Calculated properties

PBE+D3 gives CsNbB2O6 in Pmn21, no. 31 a volume of 15 Å³ per atom. Experiment gives it a volume of 14.58 Å³/atom (diffraction).

vdW-DF-cx predicts that NaTl-type LiIn has an energy of formation of -0.3 eV per atom.

vdW-DF3-opt2 gives defect chalcopyrite HgGa2S4 a lattice constant a of 5.541 Å and a lattice constant c of 10.280 Å. As measured, it has a = 5.507, c = 10.23 Å (defect chalcopyrite, 298 K).

rVV10 predicts that barium hexaferrite (BaFe12O19) has a spin moment of Fe of 3.16 μB and a spin moment of O of 0.10 μB. In the lab, it shows an ordered moment of 4.27 μB (single crystal, for Fe, 4 K, single-crystal neutron diffraction).

revPBE+D3 predicts that rock-salt LaN in Fm-3m, no. 225 has a longitudinal speed of sound of 5.60 km/s, a transverse speed of sound of 3.17 km/s and a Debye temperature of 398 K. Measurements on it find a Debye temperature of 300 K (B1, calorimetric, computed per mole of metal atoms, not per mole of all atoms, low-temperature specific heat).

optB86b-vdW gives DyCuGe in P63mc, no. 186 a longitudinal speed of sound of 4.44 km/s, a transverse speed of sound of 2.59 km/s and a Debye temperature of 320 K.

HSE06 gives Li2GeO3 in Cmc21 (remark: without LO-TO splitting) a top optical phonon of 820 cm⁻¹.

MACE-MPA-0 (a learned potential that was trained on PBE), at its own relaxed structure and not DFT's predicts that Hf5Sn3 in P63/mcm, no. 193 has a volume of 22 Å³ per atom. When it is measured, the volume is 21.79 Å³/atom (diffraction).

r2SCAN+D4 gives CsNO3-II an energy of formation of -1.1 eV per atom. In experiments on it, the formation enthalpy is -121.14 kcal/mol (298 K).

rVV10 gives CePO4 in P21/c a volume of 13 Å³ per atom. As measured, it has a volume of 12.50 Å³/atom (diffraction).

r2SCAN+D3 gives KBO2 in R-3c a lattice constant a of 12.723 Å and a lattice constant c of 7.108 Å. In experiments on it, a = 12.76, c = 7.34 Å (diffraction).

optB86b-vdW predicts that Mo2N in I41/amd has an energy of formation of -0.4 eV per atom. Measurements on it find a formation enthalpy of -69.61 kJ/mol (powder, 298 K, combustion calorimetry).